Computed values

According to r²SCAN, pyrochlore lutetium dititanate [Fd3̄m] has a net magnetic moment μ of 0.0 Bohr magnetons per atom. At the r²SCAN level, Hf3Co4Sb3 [P3m1] (remark: the magnetic order is undecided) shows a maximum on-site magnetic moment of 1.49 μB, a magnetic polarization J of 0.20 T, an unsigned degree of spin polarisation at E_F of 90 % and an energy advantage of parallel spin alignment over the best alternative arrangement of 4 meV per magnetic atom. According to r²SCAN+rVV10, thorium ditelluride [Pnma] has a V/N of 32 Å³ per atom. At the r²SCAN level, a (101)-oriented YCoAl surface [Imma] shows a surface energy per unit area of 1.3 J m-2. At the r²SCAN level, the point defect Bᵢ in CaPt₃ [Pm3̄m] shows an interstitial boron binding energy of 2.07 eV, a relaxation volume of one B interstitial of 8.5 Å³ and a change in total magnetization of the cell upon insertion of one B atom of 0.00 μB. According to r²SCAN, HfV₂C₂ [R3̄m] has a bulk modulus B_0 of 224 GPa. At the G0W0 from HSE06 level, BaSrCuGaO₃Se [P4/nmm] (start: HSE06) shows a min. E_g^dir (G0W0, HSE06 start) of 2.11 eV and a difference between the lowest direct and fundamental band gaps (E_dir − E_g) from G₀W₀ on top of HSE06 of 0.00 eV. According to HSE06+D3, BaSrCuScO3Te [P4/nmm] has an E_form of -2.6 eV atom⁻¹. At the r²SCAN+rVV10 level, Y₄PI₅ [C2/m] shows an E_form of -1.6 eV atom⁻¹. Experiment gives AsO2 (Pnma) a volume of 13.63 Å³/atom (diffraction). At the r²SCAN+rVV10 level, AsO2 [Pna21] shows a V/N of 10 Å³ per atom. According to r²SCAN+rVV10, a (0001)-oriented BaSb₂Te₄ surface [R3̄m] has an ionisation energy of 5.6 eV. According to PBE0, MoGa₂ [Fddd] has a net magnetic moment μ of 0.0 Bohr magnetons per atom. According to r²SCAN, BaSc2Zr2Sb2S [I4/mmm] has a bulk modulus B_0 of 73 GPa. At the r²SCAN level, KSc₂₀As₁₆Te₈ [P3̄m1] shows a Wulff-averaged surface energy of 0.25 J m-2, a percentage of total facet area from the dominant form in the equilibrium morphology of 70 %, an equilibrium crystal shape (ECS) flatness of 5.48, a particle elongation (Gibbs–Wulff construction) of 1, a sphericity of the Wulff shape of 0.57 and a formation energy of a 5-nanometer particle of -1.390 eV atom⁻¹. At the r²SCAN+rVV10 level, a (011)-oriented ordered Ta₀.₂₅Nb₀.₇₅PtIn₀.₇₅Ga₀.₂₅ surface [I222] shows a WF of 4.3 eV. According to r²SCAN, a (111)-oriented ThAuH surface [Cmcm] has a WF of 3.6 eV.